DFT results

At the RPBE level, MgZn3S4 (Pm) (-2.4% uniaxial strain along [010]) shows a theoretical band gap of 2.4 eV. In experiments on Zn0.75Mg0.25S (alloy, P63mc), the band gap is 3.95 eV (film, 300 K, optical transmission). According to LDA, L12 Pt3Ga (Pm-3m) has a theoretical band gap of 0.0 eV. According to PBEsol, Pt$_2$Ni$_2$GeSi (Cm, no. 8) has a theoretical band gap of 0.0 eV. At the HSE06@PBE level, Ge$_2$CO$_6$ (C222, no. 21) (in the Si$_2$CO$_6$ lattice) shows a theoretical band gap of 6.1 eV. According to HSE06@PBE, Cs3MoF6 (Fm-3m) (at 15 GPa) has a theoretical band gap of 3.9 eV. According to GW (G0W0 from LDA), GeSiO$_4$ (Cmmm, no. 65) has a theoretical band gap of 5.5 eV. According to PBE, Ti4Ta3VC8 (C2/m) (-2.4% uniaxial strain along [001]) has a theoretical band gap of 0.0 eV. According to LDA, Se$_3$Cl$_2$ (P2$_1$/c, no. 14) has a theoretical band gap of 1.5 eV. According to PBEsol0, Ba$_2$LaTaO$_6$ (C2/m, no. 12) has a theoretical band gap of 5.7 eV. According to HSE06@PBE, Cs2TeCl6 (Fm-3m) has a theoretical band gap of 3.2 eV. As measured, it has an optical gap of 3.15 eV (powder, 300 K, UV-vis absorption). At the revTPSS level, CdMgC$_2$S$_6$ (R$\bar{3}$, no. 148) shows a theoretical band gap of 1.0 eV. According to PBEsol, IrPd$_2$NiGe$_2$ (P$\bar{4}$m2, no. 115) (+2.4% uniaxial strain parallel to [100]) has a theoretical band gap of 0.0 eV. At the PBE0@PBE level, rutile SnO2 (P42/mnm) (at 12 GPa) shows a theoretical band gap of 4.1 eV. Experimentally, SnO2 (rutile, P42/mnm) at ambient pressure has a band gap of 3.5 eV. According to r2SCAN, Mg$_3$Zn$_3$Al$_4$N$_8$ (C2, no. 5) (+1.5% uniaxial strain parallel to [010]) has a theoretical band gap of 2.4 eV. At the HSE06 level, MgCd$_2$Zn$_3$O$_6$ (P3m1, no. 156) shows a theoretical band gap of 1.4 eV. At the PBEsol level, Au$_4$C$_3$ (R$\bar{3}$m, no. 166) (at 2.5 gigapascals) shows a theoretical band gap of 0.0 eV. According to PBE, GaAlO3 (R-3) (at 8 GPa) has a theoretical band gap of 4.1 eV. In the lab, GaAlO3 (alloy, R-3c) shows a band gap of 6.45 eV (film, XPS energy-loss onset). At the GLLB-SC level, BaSrTi2O6 (Fm-3m) (+1% biaxial strain in the (001) plane) shows a theoretical band gap of 3.7 eV. Experiment gives Ba0.5Sr0.5TiO3 (alloy, Pm-3m) an optical gap of 3.96 eV (film). According to HSE06, hafnium titanate (P$\bar{4}$m2, no. 115) (at 3 gigapascals) has a theoretical band gap of 3.9 eV. When HfTiO4 (orthorhombic, Pbcn) is measured, the optical gap is 3.42 eV (film, annealed, indirect allowed transition, XPS Hf:Ti 0.38:0.62, optical absorption). At the LDA level, SbVSe4 (P-6m2) (+1% biaxial strain in the (0001) plane) shows a theoretical band gap of 0.0 eV. According to LAK, wurtzite gallium(III) nitride (ε$_{biax}$ = +3% in the (11$\bar{2}$0) plane) has a theoretical band gap of 2.0 eV. When unstrained GaN (wurtzite, P63mc) is measured, the band gap is 3.4 eV (optical). At the PBEsol level, Sc12MnCoTe4 (P-62m) shows a theoretical band gap of 0.0 eV. At the LDA level, GeSb$_2$S$_4$ (R3m, no. 160) (-0.5% uniaxial strain parallel to [0001]) shows a theoretical band gap of 0.2 eV. At the GLLB-SC level, GeSi$_5$N$_8$ (I$\bar{4}$, no. 82) (at 4 gigapascals) shows a theoretical band gap of 6.0 eV. At the HSE06@PBE level, wurtzite aluminum antimonide (-0.75% uniaxial strain parallel to [0001]) shows a theoretical band gap of 1.5 eV. Experimentally, unstrained AlSb (cubic, F-43m) has a band gap of 1.62 eV (298 K). At the PBEsol level, ZrRuSi (P$\bar{6}$2m, no. 189) (at 6 gigapascals) shows a theoretical band gap of 0.0 eV. When ZrRuSi (Fe2P type, P-62m) at ambient pressure is measured, the band gap is 0 eV (a metal, no gap). According to revPBE, IrCo$_2$Ag (P3m1, no. 156) has a theoretical band gap of 0.0 eV. According to r2SCAN, cuprite-type gold(I) oxide has a theoretical band gap of 0.2 eV. According to PBEsol, Zn$_7$S$_4$Se$_3$ (R3m, no. 160) has a theoretical band gap of 1.4 eV. According to PBEsol, Sr$_2$GeMnO$_6$ (P$\bar{3}$m1, no. 164) (at 1.5 gigapascals) (remark: not the ground state) has a theoretical band gap of 1.3 eV. At the PBE level, Li$_5$AgO$_2$S (P4/mmm, no. 123) (+1.5% uniaxial strain parallel to [100]) shows a theoretical band gap of 2.5 eV. According to PBEsol, MnFePtNi9 (P4mm) has a theoretical band gap of 0.0 eV.